Computed values

HSE06@PBE predicts that rock-salt ZnO (Fm-3m) has a calculated smallest valence-to-conduction band gap at the same k-point of 3.802 eV. Experimentally, ZnO (P63mc) has a band gap of 3.2 eV (bulk).
GW (G0W0 from LDA) gives the indium phosphide InP a calculated smallest valence-to-conduction band gap at the same k-point of 1.274 eV. Experiment gives it a band gap of 1.35 eV (cubic (-43m)).
DFT (PBEsol) predicts that ordered Ba₀.₅Ca₀.₅Mg₂Sb₂ (#10) has a calculated smallest valence-to-conduction band gap at the same k-point of 0.771 eV.
GW (G0W0 from PBE) gives orthorhombic GeS a calculated smallest valence-to-conduction band gap at the same k-point of 1.503 eV. As measured, it has a smallest direct gap of 1.6 eV (single crystal, room-temperature absorption).
revPBE gives the gallium nitride GaN a calculated smallest valence-to-conduction band gap at the same k-point of 1.757 eV. As measured, it has a band gap of 3.5 eV (bulk).
HSE06 hybrid DFT predicts that ordered Cd₀.₅Hg₀.₅Se (#160) has a calculated smallest valence-to-conduction band gap at the same k-point of 0.578 eV.
PBEsol+D3 predicts that ordered GaP₀.₄As₀.₆ (#44) (uniaxial [010] strain of +2%, laterally clamped) has a calculated smallest valence-to-conduction band gap at the same k-point of 0.774 eV. In the lab, unstrained GaP0.4As0.6 (alloy, F-43m) shows a band gap of 1.91 eV (300 K).
HSE06 hybrid DFT gives the barium tin titanium oxide Ba₂SnTiO₆ (#123) (at 4 GPa) a calculated smallest valence-to-conduction band gap at the same k-point of 3.474 eV.